crystal, symmetry, case, theory, remark, result, observed
GeSi7, Pmm2, -, rSCAN, -, average volume per atom 20.4 Å³ per atom, -
h-boron nitride, P6_3/mmc, -, LDA, doubtful, direction-averaged hole mass mh (harmonic mean) 0.921 mₑ, -
TiBiFe2O6, R3, ε_biax = -2% in the (11-20) plane, PBEsol, -, average volume per atom 11.0 Å³ per atom, -
manganese monotelluride, P6_3/mmc, -, PBE, -, D(E) averaged from about 0.2 eV below to about 0.2 eV above EF 1.172 states/eV per atom; Fermi-surface average of vF 2.392 10⁵ m/s; spin polarisation in the vicinity of the Fermi level -39.90 %; max. atomic spin moment ms 2.044 μ_B, "MnTe (NiAs type, P63/mmc): ordered moment = 5 μB (for Mn)"
Cd2Hg2STe3, Pm, -, PW91, doubtful, arithmetic mean of the Voigt and Reuss shear moduli 12.15 GPa; E_Hill 33.09 GPa; polycrystalline Poisson's ratio ν (Hill average) 0.362; vL (polycrystal) 2.964 km s⁻¹; transverse sound velocity vt of the polycrystalline aggregate 1.380 km s⁻¹; θD from elastic constants 143.0 K, -
Hf2TiGeO8, P2, -, r2SCAN, doubtful, direction-averaged hole mass mh (harmonic mean) 2.959 mₑ, -
InAlSn4As2, P-6m2, -, vdW-DF2, doubtful, Fermi-level density of states 0.520 states/eV per atom, -
MnP-type nickel monogermanide, -, -, LDA, -, lattice constant a 5.236 Å; b-axis length 3.429 Å; length of lattice vector c 5.673 Å; mass density 8.565 g/cm^3; average nearest-neighbor distance 2.298 Å; shortest Ge–X distance (X in the first shell) 2.298 Å, "a = 5.4, b = 3.45, c = 5.85 Å (powder, X-ray diffraction, on the paper's own axes)"
WMoS4, P-6m2, -, LDA, -, direction-averaged hole mass mh (harmonic mean) 0.685 mₑ, -
TaVNbCN2, Amm2, ε_biax = -1.5% in the (010) plane, PBEsol, -, average volume per atom 10.5 Å³ per atom, -
Ag3In, P-6m2, -, PBEsol, -, average volume per atom 18.2 Å³ per atom, Ag3In (Pm-3m): volume = 17.79 Å³/atom (diffraction)
TaTi3C4, Pm-3m, -, r2SCAN, -, average volume per atom 10.4 Å³ per atom, -
ZrTi3NbN5, I4mm, -, CHGNet 0.3.0 (machine-learned potential), -, average volume per atom 10.5 Å³ per atom, -
tetragonal ferrous telluride, -, -, rVV10, without LO-TO splitting, top zone-centre optical mode 262 cm⁻¹, -
alpha-sodium tetrahydridoborate, F-43m, -, HSE06@PBE, -, calculated minimum direct band gap 8.095 eV, -
YInGa2O6, R3, +3% biaxial strain in the (10-10) plane, TASK, -, calculated energy band gap 3.35 eV, -
MnCo2Cr2O8, C2/m, -, PBE+U, -, net spin moment 0.08 μ_B/atom, -
Hf2ZrTiO8, Pm, -2.4% uniaxial strain along [001], PET-OMAD-S+D3(BJ) (machine-learned potential), -, average volume per atom 10.8 Å³ per atom, -
BaCaHf2O6, Pmm2, -, PBE, -, bulk modulus B0 144 GPa, -
wurtzite aluminium antimonide, -, -, PBEsol, -, mass density 4.239 g/cm^3; average nearest-neighbor distance 2.662 Å; lattice constant a 4.339 Å; length of lattice vector c 7.147 Å; average of the 4 shortest interatomic distances from the Sb site 2.665 Å, AlSb (F-43m): density = 4.26 g/cm³ (300 K)
Hg2SSe, P3m1, -, PBEsol+D3(BJ), -, average volume per atom 26.7 Å³ per atom, -
MnFe2Ni3, P2/m, -, MACE-MPA-0 (machine-learned potential), -, formation enthalpy -0.04 eV per atom, -
Cs4BiNbCl12, R-3m, -, HSE06@PBE, -, calculated minimum direct band gap 1.929 eV, -
Hg2ZnSe3, P3m1, -, MACE-MPA-0 (machine-learned potential), -, formation enthalpy -0.35 eV per atom, -